compound	space group	system	method	remark	calculated electronic band gap [eV]	measured
KLaO2	R-3m	start: r²SCAN	GW (G0W0@r2SCAN)	-	5.8	-
CrRuF<sub>7</sub>	P-1	-	r2SCAN+U	-	0.8	-
Re<sub>3</sub>GeAs<sub>6</sub>	R-3m	-	DFT (r2SCAN)	-	0.9	-
La<sub>4</sub>O<sub>4</sub>Se<sub>3</sub>	C2/m	-	G0W0 with spin-orbit coupling	-	2.1	La4O4Se3 (Amm2): band gap = 1.89 eV (diffuse reflectance)
Co2As2O7	P-31m	-	PBE+U	-	1.9	-
CsBaCl3	Pnma	-	r2SCAN+rVV10	-	5.7	-
Na<sub>5</sub>AlSi<sub>2</sub>O<sub>8</sub>	C2	-	DFT (r2SCAN)	-	4.2	-
Al<sub>4</sub>SiAs<sub>2</sub>S	I-42m	-	HSE06+D3	-	1.8	-
LiNb3Br4	P-1	-	hybrid DFT (HSE06)	-	1.9	-
CdMoTeO<sub>6</sub>	P-42<sub>1</sub>m	start: r²SCAN	GW (G0W0@r2SCAN)	-	5.0	band gap = 3.59 eV (tetragonal)
NaTaO<sub>3</sub>	R-3	-	an optimally tuned hybrid with spin-orbit coupling	-	7.3	NaTaO3 (perovskite, Pnma): band gap = 4.0 eV (powder, solid-state synthesis at 850 °C)
CsRbTc<sub>2</sub>I<sub>6</sub>	Fm-3m	-	r2SCAN+rVV10	-	1.1	-
Bi2Ge5Te8	P-3m1	-	hybrid DFT (HSE06)	-	0.8	-
Li<sub>2</sub>SrCaH<sub>6</sub>	R32	-	hybrid DFT (HSE06)	-	3.0	-
CsBeAs	C2/m	-	HSEsol	-	2.1	-
Ag2GeTe3	Cc	-	hybrid DFT (HSE06)	-	0.5	Ag2GeTe3 (phase not stated): band gap = 0.25 eV (thermal gap, transport)
SrAg<sub>2</sub>Zn<sub>2</sub>	I4/mmm	-	DFT (r2SCAN)	-	0.0	-
SrBe3O4	P-62c	-	evGW0	-	7.1	-
BaZrF<sub>6</sub>	Cmme	-	hybrid DFT (HSE06)	-	8.7	-
RbGaSb<sub>2</sub>	Cc	-	G0W0 with spin-orbit coupling	-	1.8	-
LaLuS<sub>3</sub>	Cmcm	-	hybrid DFT (HSE06)	-	1.5	-
KTlPb<sub>2</sub>S<sub>3</sub>	Cc	-	hybrid DFT (HSE06)	-	1.9	-
LaGdF<sub>6</sub>	P-6m2	-	hybrid DFT (HSE06)	-	8.8	-
KRh(CN)<sub>2</sub>	Amm2	-	DFT (r2SCAN)	-	0.3	-
TlOF	Imm2	-	evGW0	-	0.6	-
Li2SrP4O12	C2	-	hybrid DFT (HSE06)	-	7.3	-
Ag2BaSnTe4	I222	-	hybrid DFT (HSE06)	-	0.2	-
HgH<sub>2</sub>	Cmc2<sub>1</sub>	-	rev-vdW-DF2	-	2.6	-
CsZnGaF<sub>6</sub>	Imma	-	hybrid DFT (HSE06)	-	6.5	-
Sr<sub>3</sub>P<sub>4</sub>	Fdd2	-	r2SCAN+rVV10	-	1.1	-
CaSm<sub>2</sub>BeO<sub>5</sub>	P2<sub>1</sub>2<sub>1</sub>2<sub>1</sub>	-	hybrid DFT (HSE06)	4f levels left out	5.7	-
LiAlAsCl<sub>7</sub>	P6<sub>3</sub>mc	-	r2SCAN+D4	-	4.1	-